Calculated properties

* orthorhombic AlSF in Amm2: r²SCAN+D3(BJ) V/N 18.4 A^3/atom
* Cs3AuGe4 in Pmmn: r²SCAN V/N 36.7 A^3/atom; vs experiment: volume 35.69 Å³/atom (diffraction)
* monoclinic Ti2PtTe6 in C2/m, 6 GPa: HSE06+D3(BJ) (remark: doubtful: this method may have relaxed the cell to another structure than the given one) V/N 22.1 A^3/atom
* tetragonal Ti2Ta5 in I4/mmm: EAM (force field) V/N 18.0 A^3/atom
* cubic Mn3Ga in Fm-3m, under biaxial strain of +2% in the (111) plane: MACE-MPA-0 (machine-learned potential) V/N 12.8 A^3/atom
* trigonal Hg5ZnSe5Te in P3, under biaxial strain of +2% in the (0001) plane: Stillinger-Weber (force field) V/N 28.6 A^3/atom
* monoclinic Fe7Ni in P2/m: GGA-PBEsol V/N 10.9 A^3/atom
* orthorhombic Mo3Au5 in Pmm2: HSE V/N 16.8 A^3/atom